{"formula": "Tl6Sb5Bi", "sg": "#115", "case": "point defect Cd_Tl (site 2 of 3), substitution level 1/12", "xc": "PBE", "unit-cell parameter a [Å]": 4.807, "lattice parameter c [Å]": 20.43, "average distance from the dopant site to its 4 nearest neighbors [Å]": 2.856, "volumetric strain based on volume per atom [%]": -1.254}
{"formula": "YNbO4", "sg": "P2/c", "measured": "YNbO4 (C2/c): optical gap 4.4 eV (luminescence excitation spectrum)", "xc": "HSE06@PBE", "calculated lowest direct band-gap energy E_dir [eV]": 5.851}
{"formula": "(100) rutile titanium dioxide surface", "sg": "#136", "case": "thickness t = 11.5 Å", "measured": "TiO2 (rutile, P42/mnm): mean surface energy 2.2 J/m² (surface enthalpy)", "xc": "PBEsol", "surface energy per unit area [J/m^2]": 0.85}
{"formula": "(110) WSnS2Te2 surface", "sg": "#44", "case": "thickness t = 5.4 Å", "xc": "PBEsol", "average nearest-neighbor distance [Å]": 2.491, "separation of the film's two opposite outermost atomic planes [Å]": 5.452, "minimum interatomic distance [Å]": 2.241}
{"formula": "Sn3GeO8", "sg": "#71", "case": "neutral point defect V_O (site 3 of 3), 24-atom host supercell, chemical potentials taken from the elemental phases", "xc": "PBEsol", "formation energy E_f [eV]": 3.87}
{"formula": "ZrSnSe4", "sg": "P2/m", "case": "sheet, 2 layers", "xc": "LDA", "work function φ [eV]": 6.10}
{"formula": "calcium magnesium selenide (Ca3MgSe4)", "sg": "#221", "xc": "r2SCAN", "transverse wave speed cT in a polycrystalline solid [km s⁻¹]": 3.117, "Debye temperature from elastic constants [K]": 351.5}
{"formula": "InGaSeTe", "sg": "#160", "case": "sheet, 1L", "xc": "MACE-MPA-0+D3(BJ) (machine-learned potential)", "formation energy [eV per atom]": -0.31}
{"formula": "hafnium zirconium niobium oxide (HfZrNb2O8)", "sg": "#6", "case": "neutral point defect V_O (next to 2 Nb and 1 Zr), 24-atom host supercell, chemical potentials taken from the elemental phases", "xc": "SevenNet-0 (machine-learned potential)", "formation energy E_f [eV]": 4.26}
{"formula": "cadmium mercury telluride (Cd4HgTe5)", "sg": "#82", "case": "(100) surface plane, thickness t = 20.5 Å", "xc": "PBEsol", "average nearest-neighbor distance [Å]": 2.760, "separation of the film's two opposite outermost atomic planes [Å]": 20.00, "minimum interatomic distance [Å]": 2.649}
{"formula": "manganese cobalt silicide (MnCoSi)", "sg": "#62", "measured": "ordered moment 2.6 μB (for Mn, 4.2 K, neutron diffraction)", "xc": "LDA", "density of states within about 0.4 eV of the Fermi energy [states/eV per atom]": 0.920, "spin polarisation near the Fermi level [%]": -5.60, "maximum spin magnetic moment on a single atom [μ_B]": 2.410}
{"formula": "tetragonal SrC2", "sg": "I4/mmm", "case": "(110) surface, 14.6 Å film", "xc": "r2SCAN", "electron affinity [eV]": 2.83}
{"formula": "potassium tin oxide (K2Sn2O3)", "sg": "#166", "xc": "PBE", "remark": "doubtful: it includes the strain energy of another functional's geometry", "formation energy [eV per atom]": -1.41}
{"formula": "CoAgAl2 intermetallic", "sg": "#123", "case": "(110) surface plane, thickness t = 8.2 Å", "xc": "PBE", "magnetic moment [μB/atom]": 0.02}
{"formula": "zirconium molybdenum carbide (Zr3MoC4)", "sg": "#166", "case": "neutral point defect O_i, supercell of 32 atoms", "xc": "LDA", "density of states within about 0.4 eV of the Fermi energy [states/eV per atom]": 0.250}
{"formula": "Au2AgSn intermetallic", "sg": "#187", "xc": "PET-OMAD-S (machine-learned potential)", "remark": "without LO-TO splitting", "maximum zone-center phonon frequency (no LO-TO splitting) [cm^-1]": 165}
{"formula": "InGa3Se3S", "sg": "#156", "case": "point defect As_Se (site 1 of 3), substitution level 1/12", "xc": "vdW-DF-cx", "remark": "doubtful: the moment doesn't fit the electron count, so bands are partly filled on this k-mesh", "total magnetization of the cell [μ_B]": 0.555, "maximum spin magnetic moment on a single atom [μ_B]": 0.110}
{"formula": "Cd2P3I", "sg": "C2/c", "case": "(001) surface, 11.1 Å film", "xc": "PBE+D3(BJ)", "electron affinity [eV]": 4.85}
{"formula": "indium aluminum oxide (InAlO3)", "sg": "#12", "case": "(100) surface plane, thickness t = 6.3 Å", "xc": "PBEsol", "ionization energy [eV]": 6.80}
{"formula": "cubic rubidium hexabromostannate", "case": "point defect Te_Br, 4.17% Te doping", "xc": "PBE", "unit-cell parameter a [Å]": 11.02, "average distance from the dopant atom to the nearest neighboring atom [Å]": 2.800, "volumetric strain based on volume per atom [%]": 0.661}
{"formula": "osmium cobalt antimonide (OsCoSb4)", "sg": "#10", "case": "(110) surface plane, thickness t = 5.6 Å", "xc": "LDA", "work function φ [eV]": 4.43}
{"formula": "In4Ga2P3As3", "sg": "#156", "xc": "PET-MAD-S 1.6+D3(BJ) (machine-learned potential)", "bulk modulus [GPa]": 65}
{"formula": "Co2C", "sg": "Pnnm", "case": "(001) surface, 7.1 Å film", "xc": "LDA", "work function φ [eV]": 5.52}
{"formula": "gallium aluminum oxide (GaAlO3)", "sg": "#161", "xc": "PBEsol", "mean atomic volume [Å3/atom]": 9.1}
{"formula": "IrCo2Pt intermetallic", "sg": "#119", "case": "(100) surface plane, thickness t = 5.5 Å", "xc": "PBE", "work function φ [eV]": 4.73}
{"formula": "alpha′-CoFe", "measured": "saturation moment per atom 2.35 μB (CuZn type, 0 K, ordered state)", "xc": "WC", "magnetic moment [μB/atom]": 2.24}
{"formula": "(0001) beta-molybdenum disilicide surface", "case": "thickness t = 13.1 Å", "xc": "PBE", "surface energy per unit area [J/m^2]": 2.01}
{"formula": "Sr4Hf2ZrNbO12", "sg": "#139", "xc": "revPBE", "remark": "doubtful", "density of states within about 0.4 eV of the Fermi energy [states/eV per atom]": 0.195}
{"formula": "tantalum molybdenum carbide (TaMo2C3)", "sg": "#187", "xc": "optB88-vdW", "density of states within about 0.4 eV of the Fermi energy [states/eV per atom]": 0.401}
{"formula": "B3P2N", "sg": "Cmc21", "xc": "r2SCAN+D4", "mean atomic volume [Å3/atom]": 9.5}
{"formula": "(100) Rb4PCl surface", "sg": "#31", "case": "thickness t = 8.0 Å", "xc": "PBE", "electron affinity [eV]": 0.77}
{"formula": "W2Mo2GeSi7", "sg": "Pm", "xc": "PBEsol", "unit-cell parameter a [Å]": 4.537, "lattice parameter b [Å]": 4.537, "lattice parameter c [Å]": 7.865}